tetragonal Rh4Co (I4/m) / HSE / total magnetic moment per atom 0.84 μB per atom
trigonal MoF6 (molybdenum hexafluoride) (P-31m), at 0.5 GPa / vdW-DF2 / mean atomic volume 14.1 Å^3/atom; vs measured: MoF6 (Pnma) at ambient pressure: volume 14.84 Å³/atom (diffraction)
tetragonal Al3Fe4Mn (P4/mmm) / HISS (remark: doubtful: it relaxed to a cell whose proportions differ from the given one's by over 8%) / calculated band-gap energy 0.00 eV
Ba2CoB2O6 (R-3m), +3.6% biaxial strain in the (0001) plane, other dimensions held / optB88-vdW / total magnetic moment per atom 0.27 μB per atom
trigonal ordered CdSe0.5Te0.5 (P3m1) / r²SCAN / mean atomic volume 32.0 Å^3/atom
tetragonal WTiRb2N4 (I-4), -1% biaxial strain in the (001) plane / r²SCAN / calculated direct gap Eg,dir 2.187 eV
rhombohedral MoTi4 (R-3m) / EAM (force field) / elastic modulus C44 40.45 GPa / Poisson's ratio (Voigt–Reuss–Hill average) 0.333 / longitudinal sound speed in the polycrystalline material 5.856 km s⁻¹ / transverse wave speed cT in a polycrystalline solid 2.932 km s⁻¹ / Debye temperature from elastic constants 378.5 K; vs measured: Ti0.8Mo0.2 (alloy, bcc (β), Im-3m): Debye temperature 305 K (calorimetric, low-temperature specific heat)
tetragonal In4Nb2Ca (I4/mmm) / PET-OMat-S (machine-learned potential) / bulk elastic modulus 77 GPa
monoclinic Cu4MgCaSr2Sb4 (C2/m), +1% biaxial strain in the (001) plane / MS-B86bl / average DOS within approximately ±0.4 eV of the Fermi level 0.118 states/eV per atom
Fe6AlGe (P4/mmm) / HSE / calculated band-gap energy 0.00 eV
trigonal ordered Cs1.5K1.5Bi (P3m1) / PET-OMAD-S (machine-learned potential) / elastic modulus C44 4.19 GPa / Poisson's ratio (Voigt–Reuss–Hill average) 0.273 / longitudinal sound speed in the polycrystalline material 2.041 km s⁻¹ / transverse wave speed cT in a polycrystalline solid 1.141 km s⁻¹ / Debye temperature from elastic constants 103.1 K
orthorhombic In3As2Sb (Immm), +2% biaxial strain in the (001) plane / HISS / calculated band-gap energy 0.00 eV
tetragonal PbPd7P2 (I4/mmm) / r²SCAN / reflectance at 589 nm 56.89 % / refractive index n (λ = 589 nm) 2.516 / 589 nm extinction coefficient 3.314 / refractive index n (λ = 193 nm) 1.449 / 193 nm extinction coefficient 1.521
tetragonal YMg4Se5 (I4/mmm) / BLYP / average DOS within approximately ±0.2 eV of the Fermi level 0.210 states/eV per atom
CrGaF6 (R-3) / LDA+U / hole eff. mass (directional harmonic avg.) 3.625 m₀ / largest on-site spin moment 2.779 μB
orthorhombic Ni2PdFe2Mn (Pmmm), at 4.5 GPa / r²SCAN / average DOS within approximately ±0.4 eV of the Fermi level 0.613 states/eV per atom / largest on-site spin moment 3.487 μB
orthorhombic B6NAs5 (Pmm2) / r²SCAN / effective mass of electrons 0.37 m₀
monoclinic SnV2PtS8 (P2/m) / BEEF-vdW (remark: doubtful: it relaxed to a cell whose proportions differ from the given one's by over 8%) / calculated band-gap energy 0.00 eV
tetragonal SnNiCa (P4/nmm), -1% uniaxial strain along [001] / TPSS / average DOS within approximately ±0.2 eV of the Fermi level 0.714 states/eV per atom
orthorhombic Ga2ScY5O2 (Amm2) / HISS / calculated band-gap energy 0.00 eV
hexagonal Sn2Nb (P6_422) / TM / average DOS within approximately ±0.2 eV of the Fermi level 0.576 states/eV per atom
tetragonal ZnRu5Hf4 (P4/mmm) / MACE-MPA-0 (machine-learned potential) / formation enthalpy -0.66 eV atom⁻¹
rhombohedral IrAg2Br6 (R-3), on the lattice of Ag2IrCl6 / rVV10 / elastic modulus C33 84.32 GPa / elastic modulus C44 26.04 GPa / Poisson's ratio (Voigt–Reuss–Hill average) 0.394
orthorhombic Sc2Se3 (scandium(III) selenide) (Immm) / HSE / calculated direct gap Eg,dir 1.324 eV; vs measured: Sc2Se3 (Fddd): band gap 2.13 eV